Computed values

Crystal  Symmetry  System  Method  Remark  Enthalpy of formation [eV atom⁻¹]  observed
gallium scandium aluminum nitride GaScAl2N4  #166  -  PBEsol  -  -1.21  -
yttrium scandium aluminum nitride YScAlN3  #156  -  PBE  -  -1.46  -
D024 HfPt3  -  -  PET-OMat-S (machine-learned potential)  -  -1.09  formation enthalpy = -513 kJ/mol (298 K)
Se2TaTe2W  #187  -  PBEsol  doubtful: it includes the strain energy of another functional's geometry  -0.47  -
AsBInSb  #160  -  PBE  doubtful: it includes the strain energy of another functional's geometry  0.17  -
lanthanum titanium aluminum oxide La3TiAl2O9  #123  -  PBE  doubtful: it includes the strain energy of another functional's geometry  -3.18  -
copper scandium oxide CuScO2  #187  -  PBE  -  -2.00  -
Heusler Co2GeZn  -  -  r2SCAN  -  -0.03  -
AsBrCd2  #160  -  PBE+D3(BJ)  -  -0.32  -
Zr2CP  P4/mmm  -  PBEsol  -  -0.93  -
W2TeO9  Cmmm  -  PBE  doubtful: it includes the strain energy of another functional's geometry  -1.68  -
titanium niobium vanadium silicide Ti2NbVSi4  #47  -  r2SCAN  doubtful: it includes the strain energy of another functional's geometry  -0.42  -
scandium gallium nitride Sc3GaN4  #123  -  PBEsol  -  -1.57  -
Mg-Al compound MgAl  #74  -  MACE-MPA-0 (machine-learned potential)  -  0.02  -
Al2B2N3As  Pmm2  -  LDA  doubtful: it includes the strain energy of another functional's geometry  -0.42  -
yuanjiangite (AuSn)  -  -  PET-OMat-S (machine-learned potential)  -  -0.21  formation enthalpy = -30.5 kJ/mol, or -0.158 eV per atom (at 273 K, by metal solution calorimetry)
zinc tin carbide Zn2Sn2C3  #160  -  PBE  -  0.98  -
TaNbVN3  P-6m2  P-6m2 order with 14% unlike pairs  LAK  doubtful: it includes the strain energy of another functional's geometry  -1.22  -
Se5Sn3Te  #156  -  r2SCAN+rVV10  doubtful: it includes the strain energy of another functional's geometry  -0.36  -
sodium lithium fluoride NaLi2F3  #10  -  PW91  doubtful: it includes the strain energy of another functional's geometry  -2.83  -
As2LiNaSe4  #8  -  PBEsol  -  -0.52  -
AlB5N3P3  P3m1  -  r2SCAN+D3(BJ)  -  -0.34  -
MgS  P63mc  -  PET-MAD-S 1.6 (machine-learned potential)  -  -1.68  MgS (Fm-3m): formation enthalpy = -346 kJ/mol (298.15 K)
vanadium rhodium molybdenum oxide V2RhMoO8  #12  -  PBE+U  -  -1.97  -